Calculated properties

When Sc2C [P-3m1] is calculated with DFT (PBEsol), the density of states within about 0.2 eV of the Fermi energy is 0.906 states/eV per atom and the average electron speed at the Fermi level is 2.114 10⁵ m/s. When Fe2NiB [I-4] (-0.5% uniaxial strain along [001]) is calculated with r2SCAN meta-GGA, the lattice parameter a is 8.552 Å, the c is 4.212 Å, the ρ is 7.813 g cm⁻³, the mean distance to the closest neighbouring atom is 2.129 Å, the minimum first-shell distance around B is 2.111 Å and the distance from boron to the furthest atom in its first coordination sphere is 2.234 Å. When HgPd7 [Fm-3m] is calculated with OFR2, the volume per atom is 15.2 A^3/atom. We ran HSE06 hybrid DFT on NiGeO3 [R32] and found that its theoretical E_gap is 3.53 eV. When Zn3HgSSe3 [Cm] is calculated with Stillinger-Weber (force field), the G_Hill is 28.01 GPa, the Hill-averaged Young's modulus is 74.02 GPa, the ν_VRH is 0.321, the longitudinal sound velocity vl (polycrystalline) is 4.238 km/s, the polycrystalline transverse sound velocity is 2.174 km/s and the θD from elastic constants is 253.8 K. When FeCsF6 [R-3] is calculated with MS1 (remark: doubtful), the average electron effective mass is 7.44 m_0. We ran PET-MAD-S 1.6 (machine-learned potential) on Pb5GeSn4 [R3m] and found that its frequency of the lowest Γ-point optical mode (negative values denote imaginary frequencies) is 18.04 cm⁻¹. When Sn4AgCuZrHf [Pmm2] is calculated with DFT-LDA (remark: doubtful: it includes the strain energy of another functional's geometry), the ΔEf is -0.27 eV/atom. We ran r2SCAN meta-GGA on Rh3Pt2Ni [P3m1] (remark: not the ground state) and found that its volume per atom is 14.1 A^3/atom. We ran r2SCAN+SOC on PdCaSb [P63/mmc] (on the lattice of SrPdSb) and found that its density of states within about 0.2 eV of the Fermi energy is 0.782 states/eV per atom. We ran r2SCAN meta-GGA on SnCdPb2S4 [R-3m] (remark: doubtful) and found that its average electron effective mass is 0.19 m_0. We ran DFT (PBEsol) on Nb2SrSe6 [P-31m] and found that its ΔEf is -0.86 eV/atom. We ran DFT (PBEsol) on Sr12Si3GeO4 [Pm] (+3% uniaxial strain along [001]) and found that its theoretical E_gap is 0.36 eV. When SbSO [I4/mmm] (at 6 GPa) is calculated with MS2, the density of states within about 0.2 eV of the Fermi energy is 0.085 states/eV per atom. We ran HSE06 hybrid DFT on PbSrH2O2ClBr [P3m1] (+0.8% uniaxial strain along [11-20]) and found that its lattice parameter a is 4.198 Å, its c is 10.29 Å, its ρ is 4.673 g cm⁻³, its mean distance to the closest neighbouring atom is 1.830 Å, its minimum first-shell distance around Pb is 2.510 Å and its distance from lead to the furthest atom in its first coordination sphere is 2.524 Å. When CaGe4O9 [C2] (+1% biaxial strain in the (010) plane, other dimensions held) is calculated with DFT (PBEsol), the energy relative to the unstrained structure is 1.846 meV atom⁻¹ and the average in-plane stress (tensile positive) is 2.893 GPa. When ZnMg3S4 [P-43m] is calculated with vdW-DF3-opt1, the volume per atom is 21.7 A^3/atom. We ran AM05 on MoAs2 [Cmc21] (at 3 GPa) and found that its density of states within about 0.2 eV of the Fermi energy is 0.198 states/eV per atom. We ran r2SCAN meta-GGA on TaAu3 [Pmmn] and found that its θD from elastic constants is 237.9 K. When Ni3Pd3Co4 [P3m1] (+1% uniaxial strain along [11-20]) is calculated with HSE06 hybrid DFT, the magnetic moment is 1.17 Bohr magnetons per atom. We ran PET-OMat-S (machine-learned potential) on Ni3Pd2CoFe6 [P4mm] and found that its bulk modulus K is 151 GPa. We ran HSE06+D3(BJ) on Hg3GeO4 [P1] (+1.5% biaxial strain in the (100) plane, other dimensions held) and found that its theoretical smallest direct gap is 3.152 eV. We ran DFT-LDA on cubic perovskite VSrO3 (+4.5% shear strain between [110] and [001]) (remark: doubtful) and found that its energy relative to the unstrained structure is 8.661 meV atom⁻¹ and its tangential stress is 5.702 GPa. We ran r2SCAN-L on Ti4CrC2N3 [R3m] and found that its magnetic moment is 0.21 Bohr magnetons per atom. When Sn3GaIn2Ag2 [C222] (+2% biaxial strain in the (100) plane) is calculated with DFT-LDA (remark: doubtful), the density of states within about 0.2 eV of the Fermi energy is 0.340 states/eV per atom. We ran r2SCAN meta-GGA on Hg3Zn2Se5 [Cm] (+2% uniaxial strain along [100]) and found that its volume per atom is 26.8 A^3/atom. When wurtzite CdO (started as wurtzite) is calculated with r2SCAN meta-GGA, the G_Hill is 15.50 GPa, the Hill-averaged Young's modulus is 44.24 GPa, the C11 is 141.4 GPa, the C12 is 109.6 GPa and the C13 is 93.61 GPa. We ran r2SCAN meta-GGA on CdZr4 [C2/m] and found that its ΔEf is -0.03 eV/atom. When Si2CN4 [Aea2] is calculated with r2SCAN meta-GGA (remark: doubtful), the directional harmonic mean hole mass ⟨1/mh*⟩⁻¹ is 2.022 m_0. When InMn [P4/mmm] is calculated with r2SCAN+SOC, the density of states within about 0.2 eV of the Fermi energy is 0.617 states/eV per atom, the highest spin magnetic moment among all atomic sites is 3.816 μ_B and the maximum magnitude of the site-projected orbital moment is 0.011 μ_B. Measurements on ZnBaO2 (P3121) find a volume of 17.00 Å³/atom (diffraction). We ran rigid-ion Morse (force field) on ZnBaO2 [P4/nmm] and found that its volume per atom is 14.8 A^3/atom. When Co3RuSi8 [Cmmm] (at 8 GPa) is calculated with DFT (PBEsol), the density of states within about 0.4 eV of the Fermi energy is 0.387 states/eV per atom.